Simulation summary

According to HSE06, Ba2HfZrF12 (space group C222, no. 21) (+0.5% (100) biaxial strain) has a computed band gap Eg of 8.82 eV.
According to PET-OMat-S (machine-learned potential), CaAuSb (space group P63mc) has a softest optical mode frequency at q = 0 (negative if unstable) of 40.25 cm-1.
According to r2SCAN, neptunium diboride (space group P6/mmm, no. 191) (remark: doubtful) has a compression modulus of 138 GPa.
According to LAK, Ni3SbI3 (space group Pm, no. 6) (remark: doubtful: it includes the strain energy of another functional's geometry) has a formation enthalpy of -0.07 eV atom⁻¹.
According to PBEsol, MnFe3N4 (space group Pc, no. 7) has a V/N of 9.2 Å³/atom.
According to PBEsol, Mo4CrMn3 (space group P4/mmm) (+3% biaxial strain in the (001) plane, other dimensions held) has a magnetization M of 0.33 μ_B/atom.
According to r2SCAN+D3(BJ), PbRuO3 (space group P21/m, no. 11) (P = 4 GPa) has a hole effective mass (harmonic mean over directions) of 0.507 m0.
At the rVV10 level, C2N2Te3 (space group Pnma, no. 62) shows a computed min. direct gap of 1.279 eV.
When Bi2Te3 (R-3m) is measured, the refractive index is 9 (at 15000 nm). According to r2SCAN, bismuth telluride (space group I41md, no. 109) (remark: doubtful: it relaxed to a cell whose proportions differ from the given one's by over 8%) has an onset of the high-absorption region (α ≥ 10/μm) of 1.222 eV, a R at 589 nm of 41.80 %, a 589 nm refractive index of 3.688, an optical extinction coefficient at a wavelength of 589 nm of 1.836, a 193 nm refractive index of 1.081 and an optical extinction coefficient at a wavelength of 193 nm of 1.652.
At the r2SCAN level, YFeCd5 (space group P4/mmm) (on the lattice of YFeIn5) shows a magnetization M of 0.00 μ_B/atom.
In experiments on C16H11N3 (P-1) at ambient pressure, the volume is 9.89 Å³/atom (293 K, diffraction). At the r2SCAN+D3(BJ) level, C16H11N3 (space group P-1, no. 2) (P = 3 GPa) shows a V/N of 8.2 Å³/atom.
According to PBEsol, YNbSe4 (space group C2/c, no. 15) has a formation enthalpy of -1.11 eV atom⁻¹.
According to optB88-vdW, HfRh (space group P4/mmm, no. 123) has an electronic DOS in a window of about ±0.2 eV centered on the Fermi energy of 0.975 states/eV per atom and a ⟨vF⟩ of 5.112 10⁵ m/s.
According to PBEsol, RuBi2 (space group C2/m, no. 12) has a V/N of 24.7 Å³/atom.
According to PBEsol, WNi7 (space group Fm-3m, no. 225) has a formation enthalpy of 0.01 eV atom⁻¹.
According to r2SCAN, La4PdAg3 (space group Pmm2, no. 25) (-1.5% (001) biaxial strain) has a V/N of 27.8 Å³/atom.
At the r2SCAN level, BaAg2SiSe2Te2 (space group Fmm2, no. 42) (uniaxially strained by +2% along [001]) shows an energy difference ΔE with respect to the unstrained lattice of 0.782 meV atom⁻¹ and a uniaxial tensile stress (negative in compression) of 0.447 GPa.
At the r2SCAN+D3(BJ) level, VPt2Se3Te3 (space group P31m, no. 157) shows an electronic DOS in a window of about ±0.2 eV centered on the Fermi energy of 0.515 states/eV per atom, a spin polarisation near the Fermi level of 66.42 % and a maximum local spin moment of 1.764 μB.
At the PBEsol level, tetragonal calcium titanate perovskite (uniaxially strained by -1.5% along [110]) shows a softest optical mode frequency at q = 0 (negative if unstable) of -99.66 cm-1.
At the r2SCAN+D3(BJ) level, NbW3S3Se5 (space group P3m1) (at 1 GPa) shows a V/N of 19.4 Å³/atom.
At the vdW-DF2 level, BaCaMg2Bi4 (space group Imma, no. 74) (remark: doubtful: it includes the strain energy of another functional's geometry) shows a formation enthalpy of -0.56 eV atom⁻¹.
At the SevenNet-0 (machine-learned potential) level, La2Cu4GeSb3 (space group P-4m2, no. 115) shows a V/N of 21.1 Å³/atom.
At the PBEsol+DMFT level, VNbCN (space group C2/m, no. 12) (P = 12 GPa) shows a largest paramagnetic-state d-shell local moment at long times of 0.174 μB, a highest instantaneous on-site magnetic moment of the d electrons of 1.764 μB and a QP mass enhancement of 1.227.
At the r2SCAN level, Ti3CoBi (space group P21/m, no. 11) shows an electronic DOS in a window of about ±0.2 eV centered on the Fermi energy of 0.876 states/eV per atom.
At the LAK level, Sc2TaNbN4O2 (space group Pm, no. 6) shows a computed band gap Eg of 2.67 eV.
According to r2SCAN+rVV10+SOC, Ta5VCr2 (space group I4/mmm, no. 139) (+3% (110) biaxial strain) has an electronic DOS in a window of about ±0.2 eV centered on the Fermi energy of 1.191 states/eV per atom.
At the HSE06 level, Sr3Ca5Ni2S12 (space group R32, no. 155) (-0.8% (11-20) biaxial strain) shows a computed band gap Eg of 1.02 eV.
According to PBEsol, Ti2CrIr2CuGa2 (space group P-4m2, no. 115) (uniaxially strained by +1.5% along [100]) has a unit cell dimension c of 5.968 Å, a crystal density of 11.14 g/cm3, a mean nearest-neighbour (NN) spacing of 2.588 Å, a minimum first-shell distance around Cu of 2.588 Å, a maximum distance from Cu to its first-shell neighbors of 2.635 Å and an avg. transverse strain εT of -0.463 %.
According to r2SCAN, InAsSSe2 (space group P3m1, no. 156) has an electron effective mass of 0.21 m0.
At the HSE06 level, CaMgSn2Al (space group I-4m2, no. 119) (constrained to the CaMgGa2Al lattice) shows a computed band gap Eg of 0.00 eV.
According to BEEF-vdW, NbV4Co5 (space group P4/mmm, no. 123) has a computed band gap Eg of 0.00 eV.
According to r2SCAN, pyrite-type lead dioxide (-0.5% (001) biaxial strain) has an energy difference ΔE with respect to the unstrained lattice of 0.534 meV atom⁻¹ and a mean in-plane stress σ∥ (positive = tensile) of -1.118 GPa.